Calculated properties

Compound	Space group	Case	Method	Mean atomic volume [Å³ per atom]	experimental value
Hf6ZnN3	P21/m, monoclinic	-	r²SCAN	15.2	-
Th2ReAl3	P63/mmc	-	r²SCAN+rVV10	20.4	-
SnMg2Tm	P4/mmm, tetragonal	-	r²SCAN+rVV10	22.9	-
In	I4/mmm, tetragonal	spin-paired calculation	r²SCAN	26.3	In (I4/mmm): volume = 26.02 Å³/atom (diffraction)
Rh3Ba2	P-3m1, trigonal	-	r²SCAN	32.4	-
InCuTi2	I4/mmm, tetragonal	-	r²SCAN+rVV10	16.4	-
Ga2Ni9Fe	P4/mmm, tetragonal	-	r²SCAN	11.0	-
V2MnO4	Fd-3m, cubic	-	r²SCAN	10.9	volume = 11.04 Å³/atom (diffraction)
Al2Pt3Ce	P6/mmm, hexagonal	-	r²SCAN	17.9	volume = 17.75 Å³/atom (diffraction)
TiSc2Ba3O8	P4/mmm, tetragonal	spin-paired calculation	r²SCAN	14.6	-
RbSnF3	R-3	-	vdW-DF-cx	21.2	RbSnF3 (P21/c): volume = 20.64 Å³/atom (296 K, diffraction)
rock-salt ZrC	Fm-3m	-	r²SCAN+rVV10	13.0	volume = 12.98 Å³/atom (298 K, diffraction)
CrS2	P-3m1	-	r²SCAN+rVV10	17.2	-
MoCu6O8	Pm-3, cubic	-	r²SCAN	10.7	-
Dy2SbSe	R-3m, rhombohedral	-	r²SCAN+rVV10	26.2	-
ludwigite-type Ni5SnO10B2	Pnma, orthorhombic	-	r²SCAN+U	9.7	volume = 9.66 Å³/atom (diffraction)
Zn8Cu4Li	I4/mmm, tetragonal	-	r²SCAN+rVV10	13.6	-
InSe	P-3m1, trigonal	-	r²SCAN+rVV10	29.5	-
RhZnNa2O4	P2/m, monoclinic	-	HSE	10.8	-
CrB-type GaNd	-	-	r²SCAN+rVV10	26.0	volume = 26.04 Å³/atom (diffraction)
Zn2Ti3O	P4132, cubic	-	GGA-PBEsol	12.8	-
ferruccite (NaBF4)	Cmcm	-	r²SCAN+rVV10	11.3	volume = 12.11 Å³/atom (diffraction)
GaTe	R-3m	-	vdW-DF3-opt2	30.6	GaTe (C2/m): volume = 29.94 Å³/atom (diffraction)
ilmenite-type TiZnO3	-	-	rev-vdW-DF2	10.4	-
NdSb3Se6	P21/m, monoclinic	-	r²SCAN+rVV10	28.4	-
Ta8InY7Sr16O48	I4/m, tetragonal	-	r²SCAN	14.1	-
NH4GaF4	I4/mcm, tetragonal	-	r²SCAN+rVV10	8.6	-
Nb11Ga4	P2/m	-	GGA-PBEsol	16.8	-
Sb14Te13Se8	R-3, rhombohedral	-	r²SCAN+rVV10	30.8	-
GaInMgS4	P4122, tetragonal	-	r²SCAN+rVV10	20.3	-
CdS2O6F2	P-3	-	r²SCAN+rVV10	14.2	-
Pt3Na2Sb	R-3m, rhombohedral	-	r²SCAN	18.9	-